Computed values

At the DFT (r2SCAN) level, rhombohedral PbCdSeTe [R3m] (at 1.5 GPa) shows a cell volume per atom of 27.9 Å³ per atom. At the DFT (PBEsol) level, CoPt2NiSi4 [Pm] (+2.25% shear strain between [001] and [010]) shows a theoretical E_g of 0.00 eV. As measured, ScTlS2 (P63/mmc) has a band gap of 1.51 eV (optical). At the hybrid DFT (HSE06) level, hexagonal ScTlS2 [P6_3/mmc] shows a theoretical E_g of 1.47 eV. At the DFT (PBEsol) level, tetragonal Li3SbO4 [I4/mmm] (+2.4% equibiaxial strain in (001)) shows a unit cell dimension a of 4.237 Å, a unit-cell edge length c of 8.405 Å, a mass density of 4.547 g/cc, an average distance from each atom to its closest neighbor of 2.030 Å, a minimum first-shell distance around Sb of 1.906 Å and a longest Sb–neighbour distance in the first coordination sphere of 2.118 Å. At the DFT (PBEsol) level, In3AlSb2As2 [C2] shows a G_VRH of 25.19 GPa, an E_VRH of 64.93 GPa, a Poisson's ratio (Hill) of 0.289, an estimated Vickers hardness (empirical correlation) of 3.803 GPa, a longitudinal acoustic velocity (polycrystalline average) of 3.990 km s⁻¹ and an isotropic aggregate V_S of 2.174 km s⁻¹. According to DFT (PBEsol), NbWO4 [I-4m2] (+2.25% uniaxial strain along [100]) has a D(E) averaged from about 0.2 eV below to about 0.2 eV above E_F of 0.234 states/eV per atom. As measured, BP (F-43m) has a volume of 11.68 Å³/atom (diffraction). According to r²SCAN+rVV10, hexagonal BP [P-6m2] has a cell volume per atom of 16.3 Å³ per atom. At the DFT (PBE) level, tetragonal In3P2As [I-4m2] shows an isotropic aggregate V_S of 2.391 km s⁻¹ and a Debye temperature Θ_D from the average sound velocity of 262.1 K. At the PBEsol+D3 level, Cd5Se2Te3 [R3m] shows a cell volume per atom of 30.4 Å³ per atom. In the lab, HfO2 (P21/c) shows a volume of 11.53 Å³/atom (diffraction). According to DFT (r2SCAN), anatase HfO2 has a cell volume per atom of 13.8 Å³ per atom. At the DFT-LDA level, an isolated sheet of Sb2S3 shows a directionally averaged hole effective mass (harmonic mean) of 1.853 m_e. At the PET-OMAD-S (machine-learned potential) level, Sn3Se2Te [Immm] (remark: without LO-TO splitting) shows a highest optical phonon frequency at Γ of 124 cm^-1. At the DFT-LDA level, orthorhombic Si3GeO8 [Pmmm] (uniaxial [100] strain of +1.5%) shows a directionally averaged hole effective mass (harmonic mean) of 1.232 m_e. According to DFT (PBEsol), PbZnSe2 [R-3m] has a C33 of 104.4 GPa, a C44 of 29.71 GPa, a Poisson's ratio (Hill) of 0.342, a longitudinal acoustic velocity (polycrystalline average) of 3.547 km s⁻¹, an isotropic aggregate V_S of 1.740 km s⁻¹ and a Debye temperature Θ_D from the average sound velocity of 204.7 K. Experimentally, Te (P3121) has a band gap of 0.34 eV (hexagonal). At the hybrid DFT (HSE06) level, trigonal Te [P3_121] shows a theoretical E_g of 0.58 eV. At the MACE-MPA-0 (machine-learned potential) level, Cd4Hg2SeTe5 [P3m1] (remark: without LO-TO splitting) shows a highest optical phonon frequency at Γ of 156 cm^-1. According to DFT (PBEsol), orthorhombic TiSi2O6 [C222] (at 3 GPa) has a cell volume per atom of 15.3 Å³ per atom. At the revPBE+D3(BJ) level, GaAlN2 [P3m1] shows an average electron effective mass of 0.25 m_e. At the DFT-LDA level, monoclinic PtNi3GeSi3 [Pm] (uniaxial [100] strain of +3%) shows a cell volume per atom of 12.9 Å³ per atom. At the DFT (PBE) level, hexagonal Zn2SeTe [P-6m2] shows a mass density of 6.398 g/cc, an average distance from each atom to its closest neighbor of 2.765 Å, a unit cell dimension a of 3.931 Å, a unit-cell edge length c of 6.543 Å and an average of the 7 shortest interatomic distances from the Zn site of 2.834 Å. According to DFT (PBE), orthorhombic Zr2VW3 [Cmmm] has a D(E) averaged from about 0.2 eV below to about 0.2 eV above E_F of 1.091 states/eV per atom. According to DFT (PBEsol), monoclinic MgZn4O5 [C2/m] (uniaxial [001] strain of +1.5%) (remark: doubtful) has a directionally averaged hole effective mass (harmonic mean) of 0.884 m_e. At the DFT (PBE) level, tetragonal ZrTiO4 [P4/mmm] (remark: doubtful) shows an average electron effective mass of 2.13 m_e. At the DFT-LDA level, tetragonal CdMg3SeTe3 [P4/mmm] (remark: doubtful: it includes the strain energy of another functional's geometry) shows an E_f of -0.75 eV per atom. At the PBE+U level, monoclinic GdWO4Cl [C2/m] shows an E_f of -2.74 eV per atom. At the rSCAN level, a sheet of NbWS4 (+1% biaxial strain in its plane) shows a theoretical E_g of 0.00 eV. At the PET-OMat-S (machine-learned potential) level, B2 ZrCu shows a cell volume per atom of 17.4 Å³ per atom. According to MS2, Pb4SSe2Te [Pm] has an average electron effective mass of 0.35 m_e. According to DFT (PBE), an isolated sheet of TlBr (in-plane strain: +1.6%, biaxial) (remark: without LO-TO splitting) has a highest optical phonon frequency at Γ of 110 cm^-1. According to RPBE, trigonal PdAgCuIn [P3m1] has a D(E) averaged from about 0.2 eV below to about 0.2 eV above E_F of 0.352 states/eV per atom. At the rev-vdW-DF2 level, an isolated sheet of PdNb2S6 (in-plane strain: +2%, biaxial) shows a D(E) averaged from about 0.2 eV below to about 0.2 eV above E_F of 0.148 states/eV per atom, an E(ε) − E(0) of 8.999 meV atom⁻¹ and a mean normal membrane stress (tension positive) of 2.109 N/m. At the DFT-LDA level, L12 PtCu3 (remark: doubtful) shows a mean magnitude of the group velocity on the Fermi surface of 6.301 10⁵ m/s.